formula & symmetry & system & experiment & functional & remark & maximum zone-center phonon frequency (no LO-TO splitting) [cm-1] \\
\hline
rock-salt CsI & - & under biaxial strain of +3% in the (001) plane, other dimensions fixed & unstrained CsI (Pm-3m): highest zone-centre phonon 63.71 cm⁻¹ (measured phonon dispersion) & PBE+D3(BJ)+SOC & without LO-TO splitting & 68 \\
Na5LiS6 & Amm2 & - & - & PET-OMat-S+D3(BJ) (machine-learned potential) & without LO-TO splitting & 455 \\